compound; symmetry; system; theory; remark; result; lab value
Hg3 Mg1 Se4; Pm-3m; -; HSE06; doubtful: the cell and its end members may not have kept one structure; mixing energy relative to MgSe and HgSe in the Fm-3m structure 22.03 meV/atom; -
ZrPtGe2; P4/nmm; -; MACE-MPA-0 (machine-learned potential); -; "C44 81.90 GPa; ν_VRH 0.271; polycrystalline longitudinal elastic wave velocity vl 4.824 km s⁻¹; vt (polycrystal) 2.704 km s⁻¹; Debye characteristic temperature from elastic data 344.2 K"; -
Na2AuBi; Cmcm; -; SevenNet-0 (machine-learned potential); -; average volume per atom 27.6 Å³ per atom; -
As1 O2 S1 Zr4; P-6m2; -; MACE-MPA-0 (machine-learned potential); -; formation enthalpy -1.76 eV per atom; -
MnP-type iridium monosilicide; Pnma; -; PET-MAD-S 1.6 (machine-learned potential); doubtful: it relaxed to a cell whose proportions differ from the given one's by over 8%; average volume per atom 14.4 Å³ per atom; volume = 13.99 Å³/atom (diffraction)
Al1 Na1 S2; R-3m; -; B1WC; -; average volume per atom 21.0 Å³ per atom; -
In4 Ir1 Pt1 Sr2; Amm2; cell parameters taken from Sr₂CoIrIn₄; PET-OMat-S (machine-learned potential); without LO-TO splitting; ω_max(Γ) 151 cm-1; -
Bi2 La1 Y1; R-3m; (10-10) biaxial strain, ε = +1%; r²SCAN; -; average volume per atom 34.6 Å³ per atom; -